Computed values

We ran MACE-MPA-0 (machine-learned potential) on Mg5Se8Zn3 (R3m) and found that its ΔEf is -0.88 eV atom⁻¹. We ran PET-OMAD-S (machine-learned potential) on Li13Ge5 (P-3m1) and found that its ΔEf is -0.38 eV atom⁻¹. When Ca4ZnBi (P4mm) is calculated with r²SCAN+rVV10 (remark: doubtful: it includes the strain energy of another functional's geometry), the ΔEf is -0.46 eV atom⁻¹. When Ca2O6TiZr (P4/mmm) is calculated with r²SCAN+rVV10 (remark: doubtful: it includes the strain energy of another functional's geometry), the ΔEf is -3.45 eV atom⁻¹. We ran PBE+D3(BJ) on SSe5Sn3 (P3m1) and found that its ΔEf is -0.39 eV atom⁻¹. When α-tungstic oxide (P4/nmm) is calculated with revPBE (remark: doubtful: it includes the strain energy of another functional's geometry), the ΔEf is -2.01 eV atom⁻¹. When WO3 (P21/c) is measured, the formation enthalpy is -201.45 kcal/mol, or -2.1839 eV/atom (298 K, yellow form). When Cl2NbP2W (P-6m2) is calculated with DFT-PBE (remark: doubtful: it includes the strain energy of another functional's geometry), the ΔEf is -0.02 eV atom⁻¹. When Sc2Al5BN8 (P3m1) is calculated with SevenNet-0 (machine-learned potential), the ΔEf is -1.28 eV atom⁻¹. When rock-salt PbSe (Fm-3m) (started as rocksalt) is calculated with PET-MAD-S 1.6 (machine-learned potential) (remark: doubtful: it includes the strain energy of another functional's geometry), the ΔEf is -0.69 eV atom⁻¹. Experiment gives it a formation enthalpy of -102.9 kJ/mol (298 K). We ran PET-MAD-S 1.6 (machine-learned potential) on Al2B3N8Sc3 (Pmm2) (remark: doubtful: it includes the strain energy of another functional's geometry) and found that its ΔEf is -0.87 eV atom⁻¹. We ran PET-OMAD-S (machine-learned potential) on HfMoS4 (P-6m2) (remark: doubtful: it includes the strain energy of another functional's geometry) and found that its ΔEf is -1.13 eV atom⁻¹. We ran DFT-PBE on α-tin(II) oxide (P4/nmm) (remark: doubtful: it includes the strain energy of another functional's geometry) and found that its ΔEf is -1.23 eV atom⁻¹. Measurements on SnO (P4/nmm) find a formation enthalpy of -285.8 kJ/mol, or -1.481 eV/atom (298 K, Barin thermochemical tables). We ran DFT-r2SCAN on HfO8Si2Sn (P2) and found that its ΔEf is -2.71 eV atom⁻¹. When AlGa5PSb5 (Cm) is calculated with RPBE, the ΔEf is -0.20 eV atom⁻¹. When MoSSe3Ta (P3m1) is calculated with rev-vdW-DF2, the ΔEf is -0.80 eV atom⁻¹. We ran DFT-r2SCAN on NbCo6Ge6 (P6/mmm) (remark: doubtful: it includes the strain energy of another functional's geometry) and found that its ΔEf is -0.11 eV atom⁻¹.